First-principles data

Q: What does DFT (r2SCAN) give for cubic intermetallic CoMn (No. 221)?
A: The average volume per atom is 11.5 Å³/atom.

Task: estimate the DFT (PBEsol) result for rhombohedral NaLaSeTe (No. 160).
Answer: average electron effective mass 0.48 m_e

Q: What does MACE-MPA-0 (machine-learned potential) give for rhombohedral lanthanum scandium oxide La$_{5}$ScO$_{9}$ (No. 146)?
A: The Hill shear modulus is 29.45 GPa, the E$_{VRH}$ is 79.06 GPa, the elastic stiffness constant C$_{11}$ is 155.9 GPa, the elastic stiffness constant C$_{12}$ is 88.30 GPa, the elastic stiffness constant C$_{13}$ is 49.58 GPa and the elastic stiffness constant C$_{33}$ is 100.5 GPa.

Task: estimate the DFT (PBEsol) result for VMoN2 (P-6m2) (on the lattice of NbMoN2).
Answer: mean nearest-neighbour distance 2.164 Å and mean distance between the vanadium site and the 6 closest atoms 2.159 Å

Q: What does SevenNet-l3i5+D3(BJ) (machine-learned potential) give for LaAgOTe (P3m1)?
A: The minimum optical phonon frequency ω$_{min}$ at the Γ point (imaginary modes negative) is 49.18 cm⁻¹.

Q: What does vdW-DF-C09 give for cubic niobium silicide Nb$_{3}$Si (No. 221)?
A: The DOS near E$_{F}$ (about ±0.2 eV) is 1.023 states/eV per atom and the Fermi velocity averaged over the Fermi surface is 3.351 10⁵ m/s.

Task: estimate the DFT (PBEsol) result for monoclinic VLiI$_{2}$F (No. 10).
Answer: average volume per atom 23.4 Å³/atom

Task: estimate the TASK result for O3-NaCoO$_{2}$ (No. 166) (remark: doubtful: the result may have an error that comes from the set-up or the analysis).
Answer: average electron effective mass 1.47 m_e

Q: What does DFT (PBE) give for rhombohedral Al$_{3}$Ga$_{2}$N$_{3}$Sb$_{2}$ (No. 160)?
A: The average volume per atom is 17.2 Å³/atom.

Q: What does DFT (PBEsol) give for Sc3Ga5BAl3N12 (P31m) (-2% biaxial strain in the (10-10) plane)?
A: The calculated minimum direct band gap is 2.246 eV.

Task: estimate the DFT (PBEsol) result for orthorhombic Hf$_{4}$C$_{3}$N (No. 65) (uniaxially strained by +3% along [100]).
Answer: average volume per atom 12.2 Å³/atom

Task: estimate the MACE-MPA-0 (machine-learned potential) result for tetragonal copper fluoride CuF$_{2}$ (No. 136) (+2.4% equibiaxial strain in (001)).
Answer: average volume per atom 12.0 Å³/atom
In experiments on unstrained CuF2 (P21/c), the volume is 11.45 Å³/atom (diffraction).

Q: What does DFT (PBE) give for orthorhombic Ta$_{3}$N$_{5}$ (-0.8% equibiaxial strain in (001))?
A: The distance from N to its farthest first-shell neighbor is 2.262 Å and the strain perpendicular to the (001) plane is 0.629 %.

Q: What does DFT (LDA) give for trigonal Sn$_{3}$S$_{5}$Se (No. 156)?
A: The average volume per atom is 21.9 Å³/atom.

Q: What does DFT (PBEsol) give for monoclinic SnZn$_{4}$SSe$_{4}$ (No. 12)?
A: The DOS near E$_{F}$ (about ±0.2 eV) is 0.107 states/eV per atom.

Q: What does DFT (PBEsol) give for BaSr2Sn3O9 (P4/mmm) (+1.5% biaxial strain in the (001) plane)?
A: The strain perpendicular to the (001) plane is -0.787 %.